r2SCANh run on Mg3Sb2 (space group I41/acd, no. 142) finished: cell volume per atom = 29.3 Å^3/atom [measured: Mg3Sb2 (P-3m1): volume = 26.18 Å³/atom (diffraction)]
r²SCAN run on BaNi2Al (space group C2/m, no. 12) (remark: the magnetic order is undecided) finished: net magnetization = 0.00 Bohr magnetons per atom
r2SCAN+U run on CuGeO3 (space group P21/c, no. 14) finished: formation energy from the elements = -1.41 eV atom⁻¹
r²SCAN run on CaLa2PtO6 (space group P21/m, no. 11), NM calculation finished: cell volume per atom = 14.7 Å^3/atom
r²SCAN run on CuZn2FeO4 (space group P-3m1) finished: bulk modulus = 155 GPa
r2SCAN+U run on PtAu2CrO6 (space group P2/m, no. 10) (remark: the magnetic order is undecided) finished: largest atomic magnetic moment = 2.21 μB, saturation magnetization = 0.23 T, magnitude of the spin polarisation of the Fermi-level density of states = 69 %, energy change from FM to the most stable non-FM ordering = 0.0 meV per magnetic atom
r²SCAN run on YMn3O5 (space group P3m1, no. 156) finished: modulus of rigidity (G) = 45 GPa, Young's modulus (Y) = 123 GPa
r2SCAN+U run on Mg8VO9 (space group P-3m1, no. 164) finished: modulus of rigidity (G) = 132 GPa, Young's modulus (Y) = 314 GPa
HSE run on AgCu7Ir8Re8S32 (space group I-42m, no. 121) finished: formation energy from the elements = -0.56 eV atom⁻¹
r²SCAN run on Ruddlesden-Popper Sr2HfO4 (space group I4/mmm, no. 139) finished: cell volume per atom = 15.2 Å^3/atom
r2SCAN+rVV10 run on K2Pb2O3 (space group I213, no. 199) finished: cell volume per atom = 20.8 Å^3/atom [measured: volume = 21.31 Å³/atom (diffraction)]
r2SCAN+rVV10 run on LaAgSb2O5 (space group P4/mbm, no. 127) finished: net magnetization = 0.00 Bohr magnetons per atom
r²SCAN run on ScCrO2 (space group P2/c) finished: computed E_g (direct) = 0.51 eV
r²SCAN run on RhVO4 (space group P43, no. 78) finished: net magnetization = 0.00 Bohr magnetons per atom
HSE06+D3 run on AuF4 (space group Fdd2) finished: net magnetization = 0.00 Bohr magnetons per atom
r²SCAN run on AlF3 (space group R3, no. 146) finished: cell volume per atom = 15.1 Å^3/atom [measured: AlF3 (R-3c): volume = 10.90 Å³/atom (diffraction)]